Calculated properties

crystal, symmetry, lab value, functional, incompressibility [GPa]
Cu2HgIn2S5, Cm, -, r2SCAN+rVV10, 73
NbCoGe, Pnma, -, DFT-r2SCAN, 191
La3SiCl3, I4132, -, DFT-r2SCAN, 32
Mg4Ag5In, P4/mmm, -, DFT-r2SCAN, 71
Na3SiTe3, P21/c, -, r2SCAN+rVV10, 21
Na3Pd20P6, Fm-3m, -, DFT-r2SCAN, 147
Eu5Ru2O12, C2/m, -, DFT-r2SCAN, 144
LaZnSn, P63/mmc, -, DFT-r2SCAN, 64
alpha-gallium fluoride, -, "bulk modulus = 28 GPa (powder, angle-dispersive X-ray diffraction up to 10 GPa)", r2SCAN+U, 43
Li2ZnSiS4, Pna21, -, DFT-r2SCAN, 48
Tl3SbS3, R3m, -, DFT-r2SCAN, 18
Hf2CuAs, P21/m, -, r2SCAN+rVV10, 158
SrLaMnSbO6, P21, -, r2SCAN+U, 142
Cs4KBi4, C2/m, -, r2SCAN+rVV10, 13
Y7Al24MoO48, C2, -, DFT-r2SCAN, 170
NiVTe2, Pmna, -, DFT-r2SCAN, 26
TbCoO3, Pnma, -, DFT-r2SCAN, 221
NbRh, P2/m, -, DFT-r2SCAN, 231
(H3O)4PtHfF12, P-1, -, r2SCAN+rVV10, 16
ScVB4, P6/mmm, -, DFT-r2SCAN, 240
YMn2Si2, I4/mmm, -, DFT-r2SCAN, 128
Li3YNi8, R3m, -, DFT-r2SCAN, 121
BaIn2P2, P63/mmc, -, DFT-r2SCAN, 53
Mn24Si8O32ClF15, P1, -, r2SCAN+U, 114
Au5Sn2, C2/c, -, DFT-r2SCAN, 84
CaFe4B4, P42/n, -, DFT-r2SCAN, 157
RuSi15N32, R-3, -, DFT-r2SCAN, 345
Ag16Hg8Ge7WS32, P1, -, DFT-r2SCAN, 56
Mg2Ir5AlB2, P4/mbm, -, DFT-r2SCAN, 235
Ba15SrCu8O24, C2, -, r2SCAN+U, 92
K2MnV2O7, P-421m, -, r2SCAN+U, 39
nevskite (bismuth monoselenide), -, -, r2SCAN+rVV10, 36